{"formula": "Ga2AlAs3", "sg": "P3m1", "case": "(11-20) surface, 10.2 Å film", "xc": "PBE+D4", "calculated band gap [eV]": 0.9}
{"formula": "GeSi3 (100) surface", "sg": "P2/m, #10", "case": "19.2 Å layer with hydrogen surface passivation", "xc": "PBE", "surface energy relative to the bulk and H2 molecules [J/m²]": 0.191}
{"formula": "Hg3CdSe4", "sg": "P-43m, #215", "xc": "PET-OMat-S (machine-learned potential)", "elastic Debye temperature [K]": 154.7}
{"formula": "GaIn3As4", "sg": "Cm, #8", "xc": "PBEsol", "lattice constant a [Å]": 14.03, "lattice constant b [Å]": 4.226, "lattice constant c [Å]": 7.333, "density [g/cm³]": 5.538, "mean distance to the nearest neighbour [Å]": 2.543, "β of the conventional cell [°]": 99.96}
{"formula": "GaInO3", "sg": "R-3, #148", "case": "Zn_{Ga}, on 1 of 8 sublattice sites", "xc": "PBE", "substitution energy [eV]": 2.9}
{"formula": "PdK2Br4", "sg": "P4/mmm, #123", "xc": "r2SCAN", "volume [Å³ per atom]": 34, "measured": "volume 33.79 Å³/atom (diffraction)"}
{"formula": "CrScC2", "sg": "P63/mmc, #194", "xc": "PBEsol", "lattice constant a [Å]": 3.221, "lattice constant c [Å]": 8.951}
{"formula": "Al2In3PAs4", "sg": "R3m, #160", "xc": "SevenNet-0 (machine-learned potential)", "remark": "without LO-TO splitting", "highest zone-center phonon frequency [cm⁻¹]": 325}
{"formula": "VCoSi", "sg": "F-43m", "case": "(110) surface, 15.3 Å film", "xc": "r2SCAN", "ionization potential [eV]": 4.5}
{"formula": "CuNi3Pt2", "sg": "P2/m, #10", "xc": "LDA", "formation energy [eV per atom]": -0.1}
{"formula": "MgKSb (10-10) surface", "sg": "P63mc, #186", "case": "8.3 Å slab", "xc": "PBE+D3(BJ)", "calculated band gap [eV]": 0.8}
{"formula": "PbLa2S4", "sg": "I-42d, #122", "case": "Au_{Pb}, on 1 of 4 sublattice sites", "xc": "PBEsol", "substitution energy [eV]": 2.6}